Computed values

## Li2In2GeSe6 (Cc)
a fit to the RPA's screening (on r2SCAN's bands) results
inverse range of the screening: 1.16 Å⁻¹

## TiSi2C3 (R3m)
GGA-PBE results
density: 3.41 g/cm³
energy above competing phases: 321 meV/atom
cohesive energy: 6.42 eV/atom

## ZrTaC2 (R-3m)
r²SCAN results
bulk modulus: 284 GPa

## Ac3Te2I5 (P21/m)
r2SCAN+D4 results
density: 6.10 g/cm³
energy above competing phases: 51 meV/atom

## KAu (Fm-3m)
GGA-PBE results
volume: 39.8 Å³ per atom

## GdMn2GeSi (I4mm)
r²SCAN results
net magnetic moment: 1.43 μB per atom
expt.: GdMn2GeSi (alloy, tetragonal ThCr2Si2-type, I4/mmm): saturation moment per atom = 0.98 μB (5 K, vibrating sample magnetometry)

## RbRuO2 (I-42d)
r²SCAN results
density: 5.42 g/cm³
energy above competing phases: 303 meV/atom
cohesive energy: 4.20 eV/atom
states at Fermi level: 0.29 per eV per atom

## CsFeZnP2 (P21/c)
GGA-PBE results
net magnetic moment: 0.00 μB per atom

## Sr2CmTaO6 (P21)
r²SCAN results
volume: 14.7 Å³ per atom

## MnPa2O6 (P42/mnm)
r2SCAN+U results
volume: 14.6 Å³ per atom

## Y2BeSi3 (P6/mmm)
r²SCAN results
bulk modulus: 101 GPa

## NbRhSb (F-43m)
GGA-PBE results
volume: 20.0 Å³ per atom

## Al3O4F (Cmcm)
r²SCAN results
net magnetic moment: 0.00 μB per atom

## ThNTe (I4/mmm)
r2SCAN+rVV10 results
formation energy: -1.71 eV per atom

## CsNbBr3 (P-6m2)
r2SCAN+rVV10 results
formation energy: -1.40 eV per atom

## KHfReO6 (Ima2)
r²SCAN results
density: 5.42 g/cm³
energy above competing phases: 140 meV/atom
cohesive energy: 6.03 eV/atom